[an optimally tuned hybrid (PBE-based)] LuOBr (lutetium oxybromide) (P4/nmm, tetragonal): tuned share of exact exchange at short range = 43.0 %, spread of the Wannier function that it's tuned on = 1.77 Å²
[r2SCAN+rVV10] Si9O20H4 (I-4, tetragonal): net magnetic moment = 0.00 μB/atom
[r2SCAN+U] CoLi2O3 (C2/m, monoclinic): density = 4.20 g/cm³, energy above competing phases = -10 meV/atom
[HSE06] Ag3TaS4 (P-43n): computed least direct gap = 1.60 eV
[r²SCAN] Cu2CsF5 (C2/c, monoclinic): net magnetic moment = 0.00 μB/atom
[r2SCAN+U] UTh3O8 (R-3m, rhombohedral): computed band gap = 1.34 eV
[r2SCAN+U] MnTiO3 (R3c): largest atomic moment = 4.17 μB, lead of parallel spins over the best other order = -21 meV per magnetic atom; vs measured: ordered moment 3.9 μB (for Mn, at 2 K, by neutron diffraction)
[r²SCAN] GaOsCe (C2/m, monoclinic): volume = 20.3 Å³/atom
[r2SCAN+rVV10] AlScTlF7 (P-1, triclinic): volume = 14.0 Å³/atom
[r2SCAN+rVV10] monoclinic germanium arsenide (C2/m, monoclinic): net magnetic moment = 0.00 μB/atom
[GGA-PBE] BiF3 (R-3): volume = 45.1 Å³/atom; vs measured: BiF3 (Fm-3m): volume 12.09 Å³/atom (295 K, diffraction)
[GGA-PBE] NaCoF3 (Cc): largest atomic moment = 2.38 μB, magnetisation = 0.00 T, lead of parallel spins over the best other order = -2 meV per magnetic atom; vs measured: NaCoF3 (Pnma): ordered moment 3.4 μB (for Co, 4.2 K)
[r2SCAN+rVV10] CaHf3Se6Cl2 (R-3m): volume = 25.8 Å³/atom
[GGA-PBE] NiNa2O2 (Immm, orthorhombic): net magnetic moment = 0.00 μB/atom
[r2SCAN+rVV10] ZnTe (Cmcm): computed band gap = 0.00 eV; vs measured: ZnTe (phase not stated): band gap 2.25 eV (direct, mainly room-temperature values)
[r2SCAN+rVV10] VZrF6 (R-3, rhombohedral): volume = 14.1 Å³/atom; vs measured: VZrF6 (Fm-3m): volume 16.74 Å³/atom (diffraction)
[r²SCAN] beta-dipotassium carbonate: density = 2.47 g/cm³, cohesive energy = 4.89 eV/atom; vs measured: K2CO3 (monoclinic, P21/c): density 2.43 g/cm³ (given as specific gravity)
[r²SCAN] Cu3SmPb2Sr2O8 (P4/mmm, tetragonal) (remark: 4f moments left out): net magnetic moment = 0.00 μB/atom
[r2SCAN+rVV10] NaCl-type scandium antimonide: density = 5.50 g/cm³, cohesive energy = 4.64 eV/atom, states at Fermi level = 0.146 per eV per atom; vs measured: cohesive energy 774 kJ/mol, or 4.01 eV per atom (heats of formation)
[PBEsol+DMFT at 600 K, paramagnetic] CoGeO3 (cobalt metagermanate) (R-3, rhombohedral), double counting: following, kelvin: 600: gap of the paramagnet by DMFT = 3.7 eV, paramagnet's largest lasting local moment along one axis by DMFT = 2.9 μB, largest instantaneous local moment along one axis by DMFT = 2.90 μB
[GGA-PBEsol] Li9Ge2 (C2/m): net magnetic moment = 0.00 μB/atom
[r²SCAN] KAsSeS (Cm): volume = 29.1 Å³/atom
[r2SCAN+U] CoSbO4 (I41md): formation energy = -1.45 eV/atom
[r2SCAN+U] MnCrO4 (manganese chromate) (I41/a, tetragonal): formation energy = -1.94 eV/atom